formula & symmetry & system & functional & remark & result & lab value \\
\hline
PbSnBi2 & P3m1 & +0.75% biaxial strain in the (0001) plane & DFT (PBE) & - & average DOS within approximately ±0.2 eV of the Fermi level 0.288 states/eV per atom; energy relative to the unstrained structure 0.347 meV/atom; half-trace of the in-plane stress tensor (compression negative) 0.194 GPa & - \\
YLiSi & P-62m & - & PW91 & doubtful & average DOS within approximately ±0.2 eV of the Fermi level 0.100 states/eV per atom & - \\
C1 Si7 & R3, #146 & - & CHGNet 0.3.0 (machine-learned potential) & - & cell volume per atom 16.1 A^3/atom & - \\
hexagonal tungsten carbide & - & - & AM05 & - & lowest q = 0 optical phonon frequency ν$_{opt}$ (minus sign if imaginary) 601.4 1/cm & - \\
Ge1 O4 Sn1 & - & two-dimensional structure, -0.8% uniaxial strain along a shortest lattice vector & rSCAN & - & ionisation energy 8.97 eV & - \\
Au7 Bi3 In3 Sn2 & P3m1, #156 & - & PET-MAD-S 1.6 (machine-learned potential) & - & cell volume per atom 24.5 A^3/atom & - \\
Ba1 Hf2 O6 Sr1 & Pmm2, #25 & +1% biaxial strain in the (100) plane & SevenNet-l3i5+D3(BJ) (machine-learned potential) & doubtful & energy relative to the unstrained structure 3.277 meV/atom; half-trace of the in-plane stress tensor (compression negative) 3.598 GPa & - \\
HfC & P63mc & -1% biaxial strain in the (0001) plane & WC & - & calculated bandgap 0.67 eV & - \\
Hf1 O4 Ta1 & P2$_1$/c, #14 & - & SevenNet-0 (machine-learned potential) & - & cell volume per atom 12.4 A^3/atom & - \\
Ge1 Si4 & Imma, #74 & on the lattice of SnSi4 & DFT (PBE) & - & average nearest-neighbour interatomic distance 2.459 Å; average of the 4 shortest interatomic distances from the Ge site 2.493 Å & - \\
B1 scandium arsenide & - & +1% biaxial strain in the (001) plane & PET-OMat-S (machine-learned potential) & without LO-TO splitting & highest optical phonon frequency at Γ 224 1/cm & - \\
S1 Se1 Zn2 & P3m1, #156 & +2.25% biaxial strain in the (0001) plane, other dimensions held & MACE-MPA-0 (machine-learned potential) & - & energy relative to the unstrained structure 9.789 meV/atom; half-trace of the in-plane stress tensor (compression negative) 2.996 GPa & - \\
Hg1 Pb1 Te2 & R3m, #160 & - & SevenNet-0+D3(BJ) (machine-learned potential) & doubtful: it relaxed to a cell whose proportions differ from the given one's by over 8% & cell volume per atom 37.6 A^3/atom & - \\
PbGeO2 & Cm & at 2 GPa & rev-vdW-DF2 & - & lattice constant a 4.904 Å; b lattice parameter 4.796 Å; length of lattice vector c 11.21 Å; ρ 7.866 g/cm³; average nearest-neighbour interatomic distance 2.004 Å; shortest Ge–neighbor distance in the first coordination shell 1.908 Å & - \\
W3MoO12 & Pmm2 & -1.5% biaxial strain in the (001) plane & DFT (PBEsol) & doubtful & hole conductivity effective mass (directional harmonic mean) 1.583 mₑ; energy relative to the unstrained structure 9.063 meV/atom & - \\
PbTe (lead telluride) & P6$_3$/mmc, #194 & - & PBEsol0 & - & calculated bandgap 2.06 eV & PbTe (phase not stated): band gap = 0.3 eV (300 K, direct, at L point) \\
Cs2SnI6 & Fm-3m & +0.5% biaxial strain in the (110) plane & PBE+D3 & - & cell volume per atom 47.7 A^3/atom & unstrained Cs2SnI6 (Fm-3m): volume = 43.67 Å³/atom (293 K, diffraction) \\
PdSe (palladium(II) selenide) & P6$_3$mc, #186 & - & r2SCAN meta-GGA & - & heat of formation -0.12 eV/atom & - \\
rhombohedral boron subnitride B$_{13}$N$_2$ & - & - & r²SCAN+rVV10 & - & average DOS within approximately ±0.4 eV of the Fermi level 0.179 states/eV per atom & - \\
B1 gallium nitride & - & - & DFT (PBEsol) & - & shear modulus (VRH average) 153.6 GPa; Young's modulus E in the Hill approximation 377.4 GPa; single-crystal elastic constant C11 355.1 GPa; single-crystal elastic constant C12 170.1 GPa; single-crystal elastic constant C44 215.7 GPa & GaN (P63mc): shear modulus = 118 GPa, Young's modulus = 290 GPa \\
HfWVC3 & P-3m1 & P-3m1 order with 33% unlike pairs & PET-OMat-S (machine-learned potential) & - & cell volume per atom 10.6 A^3/atom & - \\
Mo1 Ta3 & P4/mmm, #123 & - & DFT (PBEsol) & - & average DOS within approximately ±0.2 eV of the Fermi level 1.093 states/eV per atom & - \\
K2 Mn3 O6 Rb3 & I-42d, #122 & - & PBE+U & - & highest spin magnetic moment among all atomic sites 4.430 μB & - \\
O8 Ti1 V3 & C2/m, #12 & - & SevenNet-l3i5 (machine-learned potential) & without LO-TO splitting & highest optical phonon frequency at Γ 740 1/cm & - \\